Simulation summary

According to HSE06+D3, filled skutterudite CeFe4P12 has a c$_{33}$ of 409 GPa, a c$_{44}$ of 150 GPa and a c$_{66}$ of 150 GPa.

According to revPBE+D3, europium phosphate (EuPO$_4$) (P2$_1$/c) has a c$_{33}$ of 163 GPa, a c$_{44}$ of 48.2 GPa and a c$_{66}$ of 44.7 GPa.

At the optB88-vdW level, antifluorite diberyllium boride shows a c$_{33}$ of 262 GPa, a c$_{44}$ of 138 GPa and a c$_{66}$ of 138 GPa.

In the lab, SrF2 (Fm-3m) shows a C44 of 30.4 GPa (single crystal). According to BEEF-vdW, cubic strontium fluoride (Fm$\bar{3}$m) has a c$_{33}$ of 108 GPa, a c$_{44}$ of 25.3 GPa and a c$_{66}$ of 25.3 GPa.

According to HSEsol, barium hexaboride (BaB$_6$) (Pm$\bar{3}$m) has a c$_{33}$ of 416 GPa, a c$_{44}$ of 115 GPa and a c$_{66}$ of 115 GPa.

At the optB88-vdW level, titanite-type CaSi$_2$O$_5$ shows a c$_{33}$ of 355 GPa, a c$_{44}$ of 23.0 GPa and a c$_{66}$ of 88.5 GPa.

According to optB86b-vdW, AlB2-type vanadium diboride (P6/mmm) has a c$_{33}$ of 490 GPa, a c$_{44}$ of 228 GPa and a c$_{66}$ of 282 GPa.

According to RPBE, titanite (calcium titanium silicate) (C2/c) has a c$_{33}$ of 225 GPa, a c$_{44}$ of 54.8 GPa and a c$_{66}$ of 69.7 GPa.

Experiment gives InSb (F-43m) a C44 of 30.2 GPa (ZnS type, single crystal, adiabatic). At the rev-vdW-DF2 level, indium antimonide-I shows a c$_{33}$ of 55.5 GPa, a c$_{44}$ of 25.5 GPa and a c$_{66}$ of 25.5 GPa.

According to r2SCAN0, mullite-type BiMn$_2$O$_5$ has a c$_{33}$ of 310 GPa, a c$_{44}$ of 86.7 GPa and a c$_{66}$ of 76.5 GPa.

Experimentally, LiI (Fm-3m) has a C44 of 14.2 GPa (at room temperature). At the PBE+D3 level, NaCl-type lithium iodide shows a c$_{33}$ of 46.9 GPa, a c$_{44}$ of 17.0 GPa and a c$_{66}$ of 17.0 GPa.

According to PBE+D3, Ti$_3$GeC$_2$ (P6$_3$/mmc) has a c$_{33}$ of 354 GPa, a c$_{44}$ of 150 GPa and a c$_{66}$ of 141 GPa.

When Mn3Al2Si3O12 (Ia-3d) is measured, the C44 is 95.2 GPa (spessartite, garnet, single crystal, 298 K, 95 mol% spessartite). According to HSEsol, Mn3Al2Si3O12 (Ia-3d) has a c$_{33}$ of 318 GPa, a c$_{44}$ of 94.0 GPa and a c$_{66}$ of 94.0 GPa.

At the AM05 level, arcanite (potassium sulfate) shows a c$_{33}$ of 41.3 GPa, a c$_{44}$ of 5.8 GPa and a c$_{66}$ of 16.3 GPa.

Experiment gives HgSe (F-43m) a C44 of 22.01 GPa (300 K, 10 MHz ultrasonic pulse-echo). At the PBE0 level, zinc-blende mercury selenide shows a c$_{33}$ of 63.2 GPa, a c$_{44}$ of 24.4 GPa and a c$_{66}$ of 24.4 GPa.

At the revPBE+D3 level, delafossite PdCrO$_2$ shows a c$_{33}$ of 515 GPa, a c$_{44}$ of 46.3 GPa and a c$_{66}$ of 62.3 GPa.